First-principles data

| Compound | Symmetry | System | expt. | Method | Remark | Result |
|---|---|---|---|---|---|---|
| Na3AgBi2O6 | C2 | - | - | HSE06 | - | total magnetic moment per atom 0.0 Bohr magnetons per atom |
| CaTbMg2 | #225 | - | - | PBE | 4f moments left out | total magnetic moment per atom 0.0 Bohr magnetons per atom |
| BaPdGe | P213 | - | - | r²SCAN | - | atomic volume 26 Å3/atom |
| Li2CrO3 | #11 | - | - | r²SCAN+U | - | highest magnetic moment on any atom 1.57 μ_B; μ_0M_s 0.00 T; energetic preference for ferromagnetism over the lowest-lying alternative ordering -2 meV per magnetic atom |
| ZrTiSb | I4/mmm | - | - | r²SCAN | - | highest magnetic moment on any atom 0.12 μ_B; modulus of the electron spin polarization P(E_F) 14 % |
| Ni2Se3S | #148 | spin-restricted | - | r²SCAN+rVV10 | - | K_0 103 GPa |
| GaTiF6 | #2 | - | - | r²SCAN+U | - | highest magnetic moment on any atom 0.72 μ_B; μ_0M_s 0.12 T; energetic preference for ferromagnetism over the lowest-lying alternative ordering 0.0 meV per magnetic atom |
| lithium hydrosulfide | #91 | - | LiHS (Ama2): volume 15.90 Å³/atom (diffraction) | r²SCAN | - | atomic volume 16 Å3/atom |
| NaGd2IrS2 | #164 | - | - | r²SCAN | - | density 7.10 g cm⁻³; energy above the convex hull of competing phases 156 meV atom⁻¹; cohesion energy 5.20 eV atom⁻¹ |
| LaAuO2(SeO4) | #12 | - | - | HSE06 | - | calculated smallest valence-to-conduction band separation at the same k-point 3.58 eV |
| double perovskite Ba2CaIrO6 | - | - | - | PBE | - | enthalpy of formation -2.1 eV atom⁻¹ |
| ZnCrMoS4 | #44 | - | - | r²SCAN | - | total magnetic moment per atom 0.0 Bohr magnetons per atom |
| defect chalcopyrite HgGa2Te4 | I-4 | - | density 6.481 g/cm³ (tetragonal defect chalcopyrite type, X-ray density) | HSEsol | - | calculated smallest valence-to-conduction band separation at the same k-point 1.51 eV; calculated E_g (with SOC) 1.19 eV; density 6.45 g cm⁻³; energy above the convex hull of competing phases -21 meV atom⁻¹ |
| CuIrS3 | #156 | - | - | r²SCAN | - | enthalpy of formation -0.4 eV atom⁻¹ |
| Bi2RuOsO8 | #2 | - | - | r²SCAN | - | density 9.24 g cm⁻³; energy above the convex hull of competing phases -2 meV atom⁻¹; cohesion energy 4.70 eV atom⁻¹; DOS at the Fermi level 0.06 per eV per atom |
| calcium hexafluoroplatinate | #148 | - | volume 14.64 Å³/atom (diffraction) | PBE | - | atomic volume 16 Å3/atom |
| LiNbN2 | #62 | - | - | a learned potential, on a structure that the potential relaxed and DFT didn't | - | V_MLIP (MLIP-relaxed geometry, not DFT-relaxed) 11.65 Å3/atom; energy of formation ΔE_f from a machine-learned interatomic potential at the geometry optimized with that potential rather than DFT -0.968 eV atom⁻¹; energy relative to competing phases from a machine-learning potential, on a geometry optimized with the potential but not with DFT 34 meV atom⁻¹ |
| KTiVO5 | #14 | - | - | r²SCAN+rVV10 | - | total magnetic moment per atom 0.0 Bohr magnetons per atom |
| UNi2P2 | I4/mmm | - | - | PBE | - | density 9.76 g cm⁻³; energy above the convex hull of competing phases 34 meV atom⁻¹; cohesion energy 5.35 eV atom⁻¹; DOS at the Fermi level 1.26 per eV per atom |
| MnRhPdAs | #129 | - | - | r²SCAN | - | enthalpy of formation -0.4 eV atom⁻¹ |
| Eu2CuO4 | I4/mmm | - | - | r²SCAN | - | highest magnetic moment on any atom 5.95 μ_B; μ_0M_s 0.00 T; energetic preference for ferromagnetism over the lowest-lying alternative ordering -17 meV per magnetic atom |
| NiTaO4 | #14 | - | - | r²SCAN+U | - | density 7.82 g cm⁻³; energy above the convex hull of competing phases 107 meV atom⁻¹ |
| CNCl3 | #62 | - | - | r²SCAN+rVV10 | - | density 1.87 g cm⁻³; energy above the convex hull of competing phases 272 meV atom⁻¹; cohesion energy 3.27 eV atom⁻¹ |
| Ni2MnSe4 | #12 | - | - | r²SCAN+rVV10 | - | total magnetic moment per atom 0.3 Bohr magnetons per atom |